DFT results

formula, space group, case, functional, remark, result, lab value
Cd7S4Te3, Imm2, -, Stillinger-Weber (force field), -, Debye characteristic temperature from elastic data 249.5 K, -
ZnAt2, P-3m1, -, rVV10, -, formation energy -0.48 eV/atom, -
HfTiRu2, Fm-3m, "+2.4% equibiaxial strain in (001), other strain components zero", DFT-LDA, -, calculated band gap Eg 0.00 eV, -
BaSiN2, I-42d, -, r2SCAN meta-GGA, without LO-TO splitting, ω_max(Γ) 996 cm-1, -
RuPt, P4/mmm, -, DFT (PBEsol), -, min. optical phonon freq. at Γ (imag. as negative) 163.1 cm-1, -
ZrHfN2, R-3m, -, r2SCAN+SOC, -, calculated band gap Eg 0.00 eV, -
Cu6GaGe, P-6m2, -, r2SCAN meta-GGA, -, formation energy -0.04 eV/atom, -
Ti2TaNbCu8, C2/m, (010)-plane biaxial strain: +2%, r2SCAN meta-GGA, -, density of states N(E) averaged over approximately EF ± 0.4 eV 0.421 states/eV per atom; strain-induced change in total energy 11.12 meV per atom; average in-plane stress (tensile positive) 6.671 GPa, -
CsBe4P3, P4/mmm, under uniaxial strain of +2% in the [100] direction, MACE-MPA-0 (machine-learned potential), -, strain-induced change in total energy 2.629 meV per atom; uniaxial stress σ (positive in tension) 2.397 GPa, -
Mn2AlB2 MAB phase, Cmmm, "+3% biaxial strain in the (001) plane, other dimensions held", DFT (PBEsol), -, density of states N(E) averaged over approximately EF ± 0.2 eV 0.569 states/eV per atom; spin polarisation in the vicinity of the Fermi level 20.59 %; maximum spin magnetic moment on a single atom 0.521 μB; strain-induced change in total energy 27.01 meV per atom; average in-plane stress (tensile positive) 15.02 GPa, "unstrained Mn2AlB2 (Cmmm): ordered moment = 0.71 μB (for Mn, at 1.6 K, by neutron diffraction)"
LiCuS, P6_3/mmc, -, PET-OMAD-S (machine-learned potential), -, average volume per atom 14.3 Å³ per atom, -
HfPtS3Te, P3m1, -, rVV10, -, min. optical phonon freq. at Γ (imag. as negative) 23.07 cm-1, -
Ba2MgIn3, Cm, -, DFT (PBEsol), -, ρ(300 K) 73.8 μΩ·cm, -
Al3As2Bi, Imm2, -, r2SCAN meta-GGA, doubtful, hole conductivity effective mass (directional harmonic mean) 0.356 m₀, -
TaNbCuAl3, R3m, under uniaxial strain of -2% in the [1-100] direction, DFT (PBEsol), without LO-TO splitting, ω_max(Γ) 564 cm-1, -
EuRhGa, P4/nmm, -, r2SCAN meta-GGA, -, formation energy -0.77 eV/atom, -